Simulation summary

compound & symmetry & system & theory & volume [Å³/atom] & measured \\
\hline
Cu2InAlO4 & P-3m1 & +1.5% biaxial strain in the (10-10) plane & GGA-PBEsol & 11.9 & - \\
delta2-molybdenum mononitride & - & (10$\bar{1}$0)-plane biaxial strain: -2.4% & PET-OMat-S (machine-learned potential) & 9.8 & unstrained MoN (P63mc): volume 10.01 Å³/atom (diffraction) \\